Simulation summary

## Sr2FeF7 in P21/c
r2SCAN+U results
elastic stiffness constant C11: 106 GPa
elastic stiffness constant C12: 55.0 GPa
elastic stiffness constant C13: 58.3 GPa
elastic stiffness constant C22: 132 GPa
elastic stiffness constant C23: 69.0 GPa
elastic stiffness constant C33: 121 GPa

## HfZrZn2 in P4/mmm, tetragonal
r²SCAN results
Bader partial charge averaged over Hf sites: 1.04 e
Bader partial charge averaged over Zr sites: 1.11 e
Bader partial charge averaged over Zn sites: -1.08 e

## Mn3Cr2Ti(PO4)6 in P1, triclinic
r2SCAN+U results
Mn 3d orbital occupancy per atom: 5.0
DOS-weighted average of E − E_VBM over occupied Mn 3d states: -3.64 eV
Cr 3d orbital occupancy per atom: 4.0
DOS-weighted average of E − E_VBM over occupied Cr 3d states: -4.05 eV
Ti 3d orbital occupancy per atom: 1.9
DOS-weighted average of E − E_VBM over occupied Ti 3d states: -5.73 eV

## ScAg2Au in Pmmn
r²SCAN results
average volume of scandium atoms by Bader partitioning: 10.8 Å^3
average volume of silver atoms by Bader partitioning: 19.0 Å^3
average volume of gold atoms by Bader partitioning: 23.2 Å^3

## Ni9Ge4B2 in I-42m, tetragonal
r²SCAN results
unscreened intraband plasma energy: 3.03 eV
minimum unscreened ħω_p over polarizations: 2.41 eV
ħω of the lowest plasmon: 20.13 eV
plasmonic figure of merit −ε′/ε″ at 633 nm: 0.13
solar absorptance of an opaque sample: 44 %
visible transmittance T_vis at a film thickness of 10 nm: 26 %

## Zr3Ni2RuGa3 in P-62m, hexagonal
r²SCAN results
Zr 4d orbital occupancy per atom: 3.1
DOS-weighted average of E − EF over occupied Zr 4d states: -2.40 eV
Ni 3d orbital occupancy per atom: 8.8
DOS-weighted average of E − EF over occupied Ni 3d states: -2.33 eV
Ru 4d orbital occupancy per atom: 7.4
DOS-weighted average of E − EF over occupied Ru 4d states: -2.41 eV

## NbV2Se2S4 in P3m1, trigonal
HSE results
computed bandgap: 0.0 eV

## Li3P7 in P2_12_12_1, orthorhombic
r²SCAN results
Bader partial charge averaged over Li sites: 0.89 e
Bader partial charge averaged over P sites: -0.38 e

## MgTiN2 in R-3m
r2SCAN shifted to the HSE06 gap results
refractive index extrapolated to infinite wavelength: 2.96
ε∞: 8.76
optical constant n at 589 nm: 3.34
birefringence Δn at long wavelengths: 0.418
birefringence at 589 nm: 0.626
threshold energy for direct absorption of 1 per micrometer: 2.56 eV

## MgAgAs in Pnma, orthorhombic
r²SCAN results
volume: 19 A^3/atom
experimental value: MgAgAs (F-43m): volume 20.25 Å³/atom (diffraction)

## KMo3O6(PO4)2 in P21/m
r2SCAN+U shifted to the HSE06 gap results
RI at 589 nm (along b): 2.00
RI at 589 nm (vibration direction 41° from a): 2.03
n (λ = 589 nm, E at 20° to c): 2.36

## Sb2O2(Se2O5)(SeO3)2 in Pc
r²SCAN results
hole effective mass along c: 1.2 m₀

## ZrNb3Fe8 in R3m, rhombohedral
r²SCAN results
formation enthalpy: -0.1 eV atom⁻¹

## ZrBr4 in C2/c
r2SCAN+rVV10 results
m*h,b: 1.2 m₀
hole mass 7° off the a-axis: 1.3 m₀
effective hole mass along a direction tilted 7° from the normal to the a–b plane: 5.8 m₀

## Ba3AlO4F in Pnma, orthorhombic
r²SCAN results
F 2p orbital occupancy per atom: 5.8
DOS-weighted average of E − E_VBM over occupied F 2p states: -3.53 eV

## LiNbO2 in R3m, rhombohedral
r²SCAN results
bulk modulus B0: 162 GPa

## KThSb2Se6 in P21/c
r2SCAN+rVV10 results
volume: 27 A^3/atom

## Ba2InAlO5 in Imma, orthorhombic
r²SCAN results
me*: 0.32 m₀

## TlInCl4 in I4_1/amd, tetragonal
r2SCAN+rVV10 results
Cl 3p orbital occupancy per atom: 5.4
DOS-weighted average of E − E_VBM over occupied Cl 3p states: -1.53 eV

## Y2PtGe3 in Fmmm, orthorhombic
r²SCAN results
Y 4d PDOS at EF (states/eV/Y atom): 0.81
Pt 5d PDOS at EF (states/eV/Pt atom): 0.25
Ge 4s PDOS at EF (states/eV/Ge atom): 0.020
Ge 4p PDOS at EF (states/eV/Ge atom): 0.16

## KSnS4 in P21/c
r2SCAN+rVV10 results
volume: 27 A^3/atom

## YSc3C2Se2 in P3m1, trigonal
r²SCAN results
EFG Vzz (Y): 0.02 ×10²¹ V/m²

## Mg3Ag7Ga2 in I4/mmm, tetragonal
r²SCAN results
ρλ along the worst axis: 12.1 ×10⁻¹⁶ Ω m²

## Pd2Pt7GaSb2 in Cmmm, orthorhombic
r²SCAN results
ρλ along the worst axis: 24.1 ×10⁻¹⁶ Ω m²